Simulation summary

Hf1 S2 Se2 Ti1 (P-3m1), pressure: 6 GPa; HSE06+D3(BJ); computed band gap: 0.00 eV
scheelite-type ScVO4; r2SCANh; computed band gap: 3.73 eV; vs expt.: ScVO4 (I41/amd): optical gap = 3.49 eV (77 K, lowest band of the luminescence excitation spectrum)
Sr2ScNbO6 (C2/m); SCAN0; computed band gap: 5.64 eV
Cd3 Mg2 Te6 Zn1 (P-4m2); DD-r2SCANH; computed band gap: 2.53 eV
Ge1 Rh1 Y2 (Amm2); hybrid DFT (HSE06); computed band gap: 0.00 eV
Ga1 N1 (R3m), -0.8% (0001) biaxial strain; DD-PBE0; computed band gap: 3.30 eV; vs expt.: unstrained Ga1 N1 (P63mc): band gap = 3.34 eV
Ba1 Cu1 La1 S2 Te1 (Cmcm); DFT-PBEsol; computed band gap: 0.82 eV
In1 La1 O1 Te2 (Pca2_1), same cell size and shape as LaGaOTe2; GAM (remark: doubtful: the gap is so narrow that the bands may be crossed or inverted); computed band gap: 0.06 eV
Ba4 Sr1 Te5 (R-3m), +3.6% [0001] uniaxial strain; B3PW91; computed band gap: 2.75 eV
Ba2 Na1 Sr1 (F-43m); rev-vdW-DF2; computed band gap: 0.00 eV
Cd2 Mg1 S3 (P-3m1); RS-DDH; computed band gap: 1.99 eV
Mg2CdO3 (P-3m1), +0.8% biaxial strain in the (10-10) plane; DFT (r2SCAN); computed band gap: 2.58 eV
Hf2 Se4 Te2 Ti1 (P3m1); N12-SX; computed band gap: 0.00 eV
O6 Pb1 S1 Sr1 (P312); DFT-PBEsol; computed band gap: 1.50 eV
H1 S2 Ta1 (R3m); HSE06+D3(BJ); computed band gap: 2.72 eV
Br1 F2 I1 Rb2 (Cmcm); GW (G₀W₀@r2SCAN); computed band gap: 4.95 eV
C1 N5 Nb5 V1 (P3m1); hybrid DFT (HSE06); computed band gap: 0.00 eV
EuPd2Pt2Ag (Imm2); hybrid DFT (HSE06); computed band gap: 0.00 eV
Ca1 N2 Sn1 (I-42d); DD-RSH-CAM; computed band gap: 2.66 eV; vs expt.: Ca1 N2 Sn1 (R-3m): band gap = 2.3 eV (UV-vis diffuse reflectance)
Te4 Ti1 Zr1 (P2/m), pressure: 1.5 GPa; PBEsol+DMFT; computed band gap: 0.00 eV
Hf1 O4 Ti1 (P2/c), same cell size and shape as HfZrO4; DD-r2SCANH; computed band gap: 4.81 eV; vs expt.: Hf1 O4 Ti1 (orthorhombic, Pbcn): optical gap = 3.42 eV (film, as deposited, indirect allowed transition, XPS Hf:Ti 0.48:0.52, optical absorption)
Au1 Pd2 Sn1 (I-4m2), same cell size and shape as AuAg2Sn; HISS+SOC; computed band gap: 0.00 eV
ZrMo2O8 (Pmn21), -1.6% biaxial strain in the (001) plane; B1WC; computed band gap: 4.55 eV
Ag1 I2 Tl1 (I4/mcm), pressure: 4 GPa; hybrid DFT (HSE06); computed band gap: 1.67 eV